Computed values

AgSnBi in No. 216 | PBEsol | unit-cell parameter a 6.830 Å | density 9.081 g/cc | avg. NN distance rNN 2.957 Å
B2 PdCu in Pm-3m | LDA | density of states within about 0.2 eV of the Fermi energy 0.989 states/eV per atom | avg. Fermi velocity vF 3.020 10⁵ m/s
YSc2InN4 in No. 123 | PET-MAD-S 1.6 (machine-learned potential) | volume 12.6 Å3/atom
Y2C3N6 in No. 12, -4.5% isotropic strain within the (001) plane | PBEsol (remark: without LO-TO splitting) | top zone-centre optical mode 2112 cm⁻¹
CdO in I4/m, +2.4% uniaxial strain along [100] | PBEsol | volume 19.1 Å3/atom; vs experiment: unstrained CdO (Fm-3m): volume = 12.94 Å³/atom (diffraction)
PdAuIn2 in No. 225, cell parameters taken from PdNiIn2 | r2SCAN | avg. NN distance rNN 2.775 Å | mean distance between the gold site and the 8 closest atoms 2.775 Å
cubic SiP2 | PBEsol | electron-phonon coupling constant λ 0.176 | electronic mean free path at room temperature 20.86 nm
Ba2Mg in No. 139 | r2SCAN | lowest zone-center optical phonon frequency (negative if imaginary) 57.40 cm⁻¹
YScAl2N4 in No. 10 | mBEEF | formation energy from the elements -1.51 eV/atom
Sr2ThLi2S5 in No. 12 | HISS+SOC | me* 0.53 m_e
Cs2AgTlF6 in No. 225 | evGW@r2SCAN | calculated band gap 4.04 eV
LaYCu2O6 in No. 155 | r2SCAN | formation energy from the elements -2.22 eV/atom
ZrTaSi in P-62m | MACE-MPA-0 (machine-learned potential) | volume 17.8 Å3/atom
WMnRuAl in No. 216 | MACE-MPA-0 (machine-learned potential) (remark: without LO-TO splitting) | top zone-centre optical mode 317 cm⁻¹
WTiMo2Te8 in No. 25 | r2SCAN+rVV10 (remark: without LO-TO splitting) | top zone-centre optical mode 287 cm⁻¹
zircon-type LuPO4 in No. 141, ε_[001] = +1.5%, uniaxial | r2SCAN | unit-cell parameter a 6.764 Å | c 6.044 Å | density 6.484 g/cc | avg. NN distance rNN 1.660 Å | minimum first-shell coordination distance d_min of Lu 2.250 Å | maximum distance from Lu to its first-shell neighbors 2.373 Å; vs experiment: unstrained LuPO4 (I41/amd): density = 6.53 g/cm³; unstrained LuPO4 (zircon, I41/amd): a = 6.792, c = 5.955 Å
InAl2P2As in No. 119 | HSE03 | calculated direct gap Eg,dir 2.316 eV | harmonic average of the effective mass of holes over crystal directions 0.273 m_e
Ba2PdSe in No. 166 | PET-OMat-S (machine-learned potential) | C44 21.86 GPa | νH 0.268 | polycrystalline longitudinal sound velocity 3.168 km/s | polycrystalline transverse sound velocity 1.784 km/s | ΘD (elastic) 177.9 K
Ga6AsP3Sb2 in No. 1 | HSE12s | calculated direct gap Eg,dir 1.379 eV
Rb4OBrI in No. 107 | PBEsol (remark: doubtful) | harmonic average of the effective mass of holes over crystal directions 1.185 m_e
YSH in No. 187, -0.8% isotropic strain within the (11-20) plane | AM05 | calculated band gap 1.38 eV
ZnSi in No. 62 | BLYP | density of states within about 0.4 eV of the Fermi energy 0.254 states/eV per atom
InGa7Se6S2 in No. 156, ε_[11-20] = -2%, uniaxial | r2SCAN+D3(BJ) | lowest zone-center optical phonon frequency (negative if imaginary) 11.72 cm⁻¹
AlB4P3As2 in No. 160, at 3 GPa | GFN1-xTB (tight binding) | volume 13.8 Å3/atom